First-principles data

Compound	Space group	System	Functional	Remark	Mean atomic volume [Å³/atom]	observed
Bi1 Na1 O6 Zr2	Fm3̄m, No. 225	-	GGA-PBE	-	14	-
ZnCd3S4	P-43m	-	GGA-PBE	-	24	-
C1 Ge2 Si2 Sn1	Imm2, No. 44	(100) biaxial strain, ε = +2.4%	MACE-MPA-0 (machine-learned potential)	-	20	-
O13 Pb4 Sb2 Ti2	Imm2, No. 44	(100) biaxial strain, ε = -1.5%	PET-OMat-S (machine-learned potential)	-	14	-
D023 ZrAl₃	-	(001) biaxial strain, ε = +1%	SevenNet-l3i5 (machine-learned potential)	-	18	unstrained ZrAl3 (I4/mmm): volume = 17.26 Å³/atom (diffraction)
As3 Ga2 In4 Sb3	P4̄m2, No. 115	under uniaxial strain of +2% in the [110] direction	GGA-PBE	-	31	-
O3 W1	P4/nmm, No. 129	(001) biaxial strain, ε = -2%	GGA-PBEsol	-	14	unstrained O3 W1 (P4/nmm): volume = 13.83 Å³/atom (diffraction)
antifluorite Na₂O	-	under uniaxial strain of -1.2% in the [111] direction	GGA-PBE	-	15	unstrained Na2O (Fm-3m): volume = 14.25 Å³/atom (diffraction)
La2 S2 Te1	I4/mmm, No. 139	under 4 GPa pressure	PET-OMat-S (machine-learned potential)	-	28	-
As1 Ga1 In1 P1	P3m1, No. 156	(0001) biaxial strain, ε = +1%	SevenNet-l3i5 (machine-learned potential)	-	26	-
O6 Pb2 Sn1 Zr1	I4/m, No. 87	under 8 GPa pressure	GGA-PBEsol	-	13	-
C2 Ge1 Sn3	P3m1, No. 156	-	r²SCAN	-	20	-
S3 Se3 Sn2 Zr1	P3m1, No. 156	-	PBE+D3(BJ)	-	24	-
S4 Sb1 Sn1 Y1	I4̄m2, No. 119	-	GGA-PBE	-	25	-
In1 N4 Y3	R3̄m, No. 166	under uniaxial strain of -1.6% in the [0001] direction	DFT-LDA	-	13	-
defect chalcopyrite ZnGa₂S₄	-	-	PET-OMat-S (machine-learned potential)	-	22	-
Se1 Te1 Zn2	P2, No. 3	(100) biaxial strain, ε = +1.2%	GGA-PBEsol	-	23	-
Mn2 O8 S1 Se1	Amm2, No. 38	collinear AFM, moments changing sign from one (100) plane to the next	GGA-PBE	-	13	-
O3 Pb1 Zr1	Amm2, No. 38	(001) biaxial strain, ε = -2%	PET-OMat-S (machine-learned potential)	-	15	unstrained O3 Pb1 Zr1 (Amm2): volume = 14.36 Å³/atom (diffraction)
Ge3 Hf1 O8	Cmmm, No. 65	-	r²SCAN	-	10	-
Ag1 Cl2 Cu1	P4̄m2, No. 115	-	PBE+D3	doubtful: it relaxed to a cell whose proportions differ from the given one's by over 8%	20	-
Ag1 Al1 Cl4	P4̄2c, No. 112	-	r²SCAN	-	29	-
Bi2 Fe1 O6 Ru1	R3, No. 146	-	MACE-MPA-0 (machine-learned potential)	-	13	-
Ba1 O3 Ti1	I4/m, No. 87	(001) biaxial strain, ε = -2%	PET-OMat-S (machine-learned potential)	-	15	unstrained Ba1 O3 Ti1 (R3m): volume = 12.84 Å³/atom (diffraction)
Hf2 O10 Zr3	I4/mmm, No. 139	(001) biaxial strain, ε = +2.25%	SevenNet-l3i5 (machine-learned potential)	-	12	-
C2 Hf1 N2 Zr3	Cm, No. 8	(001) biaxial strain, ε = -1.5%	PET-OMAD-S (machine-learned potential)	-	12	-
Al1 As1 Bi1 Ga1	I2₁2₁2₁, No. 24	-	GGA-PBEsol	-	27	-
Hf1 Se1	P6̄m2, No. 187	-	r²SCAN	-	19	-
cubic CaZrO₃	-	-	rigid-ion Morse (force field)	-	14	volume = 12.99 Å³/atom (diffraction)
As1 F1 P1 Sb2	C2/m, No. 12	(001) biaxial strain, ε = -1%	PBE+D3(BJ)	-	21	-
Ni	I4/mmm, No. 139	under 4 GPa pressure	MACE-MPA-0 (machine-learned potential)	-	11	Ni (Fm-3m) at ambient pressure: volume = 10.94 Å³/atom (diffraction)
MgCd4Se5	I-4m2	-	GGA-PBEsol	-	28	-